DFT (r2SCAN) gives Rh2IrO6 (P42/mnm, tetragonal) a volume per atom of 10.4 A^3/atom.
DFT (r2SCAN) gives Li2NpCl6 (P42/mnm) a volume per atom of 24.3 A^3/atom.
r2SCAN+rVV10 gives Tl2PbHfS4 (C2/c, monoclinic) a volume per atom of 25.2 A^3/atom. Measurements on it find a volume of 25.19 Å³/atom (296 K, diffraction).
DFT (r2SCAN) predicts that Ti3S (P42/n) has a volume per atom of 14.9 A^3/atom.
r2SCAN+rVV10 predicts that Sr6PS2Br3 (C2/m, monoclinic) has a volume per atom of 29.1 A^3/atom.
DFT (r2SCAN) predicts that Ni6GeSe2 (I4mm, tetragonal) has a volume per atom of 13.1 A^3/atom.
DFT (r2SCAN) predicts that TiAl3-type TaGa3 has a volume per atom of 15.6 A^3/atom. Experimentally, it has a volume of 16.05 Å³/atom (diffraction).
r2SCAN+rVV10 predicts that La4Pd3Bi8 (P-4m2, tetragonal) has a volume per atom of 28.5 A^3/atom.
r2SCAN+U gives Ag3Ni3PtO8 (C2/m, monoclinic) a volume per atom of 12.6 A^3/atom.
DFT (r2SCAN) predicts that Y2Au4Al (R-3m, rhombohedral) has a volume per atom of 21.2 A^3/atom.
DFT (r2SCAN) gives Mg2Ir3Sn (R-3m, rhombohedral) a volume per atom of 17.6 A^3/atom.
DFT (r2SCAN) gives HoNiB4 (I4/mmm, tetragonal) a volume per atom of 9.9 A^3/atom.
r2SCAN+rVV10 predicts that Ge2IrTe2Se2 (C2/m, monoclinic) has a volume per atom of 24.2 A^3/atom.
DFT (r2SCAN) gives Y3Zn2Al (P4/mmm, tetragonal) a volume per atom of 22.9 A^3/atom.
r2SCAN+rVV10 predicts that C10H6O6 (C2/c, monoclinic) has a volume per atom of 9.6 A^3/atom. Experimentally, it has a volume of 10.47 Å³/atom (296 K, diffraction).
DFT (r2SCAN) gives Pd8AuSe2 (Cm) a volume per atom of 16.1 A^3/atom.
DFT (r2SCAN) predicts that Ca3Mg4Pt4 (Immm, orthorhombic) has a volume per atom of 21.1 A^3/atom.
r2SCAN+U+rVV10 gives Cs2CuHgBr6 (I4/mmm, tetragonal) a volume per atom of 32.5 A^3/atom.
DFT (r2SCAN) gives Ti4IrAu (P4/mmm, tetragonal) a volume per atom of 16.2 A^3/atom.
DFT (r2SCAN) gives Fe3Zn4 (I4/mmm, tetragonal) a volume per atom of 12.9 A^3/atom.
DFT (r2SCAN) gives RhPd4Pt5 (P4/mmm, tetragonal) a volume per atom of 15.0 A^3/atom.
DFT (r2SCAN) predicts that La2Cu2SnGe (P-6m2, hexagonal) has a volume per atom of 23.6 A^3/atom.
DFT (r2SCAN) gives La2Ag7Al3 (P2/m, monoclinic) a volume per atom of 20.4 A^3/atom.
DFT (r2SCAN) gives NaAg2AlF6 (R-3) a volume per atom of 12.4 A^3/atom.